Calculated properties

[PBE] Bi4Mg4CaBa in P2/m, monoclinic: me* = 0.05 m0
[r2SCAN+rVV10] Al3B3N5P in Amm2: calculated energy gap = 1.37 eV
[r2SCAN] TaNbCN in P4/mmm: D(E) averaged from about 0.2 eV below to about 0.2 eV above EF = 0.383 states/eV per atom, mean magnitude of the group velocity on the Fermi surface = 8.928 10⁵ m/s
[LDA] AlBNP in P3m1, trigonal, under 5 GPa pressure: calculated energy gap = 1.16 eV
[PBEsol] ZrPbSr2O6 in Fm-3m, cubic, under 2.5 GPa pressure: me* = 0.38 m0
[r2SCAN] CoFeCdO4 in Imma, orthorhombic: net magnetization = 0.00 μ_B/atom
[PBEsol] HfSiC2 in P3m1: V/N = 12.7 Å^3/atom
[PBEsol] ZnMgO2 in Cm, monoclinic, -3% (001) biaxial strain: longest center-to-vertex distance in the O coordination polyhedron = 1.971 Å, out-of-plane strain ε⊥ for the (001) orientation = 3.037 %
[PBEsol] ZrTaSi2 in R-3m, rhombohedral, +2% (0001) biaxial strain: softest optical mode frequency at q = 0 (negative if unstable) = 148.9 cm⁻¹
[HSE06@PBE] GaTlTe2, freestanding sheet, uniaxially strained in-plane by -0.75%, normal to a shortest lattice vector (remark: doubtful): ionization energy = 4.97 eV
[PBE] HfC in Fm-3m, cubic, at the lattice parameters of NbC: D(E) averaged from about 0.2 eV below to about 0.2 eV above EF = 0.137 states/eV per atom, arithmetic mean of the Voigt and Reuss shear moduli = 231.6 GPa, Hill-averaged Young's modulus = 572.9 GPa, second-order elastic constant C11 = 783.0 GPa, second-order elastic constant C12 = 152.3 GPa, second-order elastic constant C44 = 188.1 GPa [experiment: unstrained HfC (B1 NaCl, Fm-3m): C11 = 500 GPa (298 K), C12 = 114 GPa (298 K); unstrained HfC (Fm-3m): shear modulus = 179 GPa (ceramic, 298 K, self-bonded sintered compact), Young's modulus = 410 GPa (ceramic), C44 = 180 GPa]
[PBE+D3(BJ)] Ga4TeSeS2 in P3m1, trigonal: compression modulus = 32 GPa
[PBEsol] InGaBi2S6 in P-6m2, hexagonal, uniaxially strained by -1.5% along [0001]: V/N = 24.2 Å^3/atom
[LDA] HfSi3O8 in P3m1, trigonal, at the lattice parameters of GeSi3O8: average nearest-neighbour interatomic distance = 1.581 Å, mean Hf-site bond distance (CN = 4) = 1.831 Å
[Stillinger-Weber (force field)] Zn4S2SeTe in P3m1, trigonal (remark: without LO-TO splitting): top zone-centre optical mode = 429 cm⁻¹
[LDA] TiZrO4 in Cm, monoclinic, uniaxially strained by -1.6% along [010] (remark: doubtful): mh* (harmonic average over directions) = 3.930 m0
[PBEsol] B2 RuAl in Pm-3m (remark: without LO-TO splitting): top zone-centre optical mode = 322 cm⁻¹
[GFN1-xTB (tight binding)] ZrSSe, freestanding sheet: me* = 1.09 m0
[SevenNet-l3i5 (machine-learned potential)] Sn2PdIn5 in Pmm2, orthorhombic (remark: doubtful: it relaxed to a cell whose proportions differ from the given one's by over 8%; without LO-TO splitting): top zone-centre optical mode = 133 cm⁻¹
[PBE] SrSi6N8 in Imm2, orthorhombic: mh* (harmonic average over directions) = 1.532 m0
[PBE+U] NiIrGd3 in C2/m, monoclinic: net magnetization = 4.44 μ_B/atom
[rSCAN] SnGeSSe in R3m, rhombohedral: me* = 0.28 m0
[TPSS] LaH2 in Fm-3m, on the lattice of LuH2: D(E) averaged from about 0.2 eV below to about 0.2 eV above EF = 0.193 states/eV per atom, mean magnitude of the group velocity on the Fermi surface = 8.242 10⁵ m/s
[PBE+D3(BJ)] Sb4SeTe5 in R-3m, rhombohedral: compression modulus = 40 GPa
[PBE] Zn9Cr2Ba in P6/mmm, hexagonal: V/N = 18.1 Å^3/atom
[r2SCAN] GeSi2O6 in C2, monoclinic, +1.5% (010) biaxial strain: V/N = 13.3 Å^3/atom
[PBEsol] VSnS2Se2 in P-6m2, hexagonal: D(E) averaged from about 0.2 eV below to about 0.2 eV above EF = 0.582 states/eV per atom
[HSE06@PBE] rhombohedral MoS2, -1% (0001) biaxial strain: calculated lowest direct bandgap = 2.427 eV
[HSEsol] CdZnO2 in P3m1, +1% biaxial strain in the (0001) plane: calculated lowest direct bandgap = 1.344 eV
[r2SCAN] InAlNSb in P3m1: D(E) averaged from about 0.2 eV below to about 0.2 eV above EF = 0.190 states/eV per atom
[r2SCAN] Al6TaTi in Cmmm, orthorhombic: V/N = 15.6 Å^3/atom
[mBJ] LaYO3 in P3m1, +3% biaxial strain in the (10-10) plane (remark: doubtful): mh* (harmonic average over directions) = 1.583 m0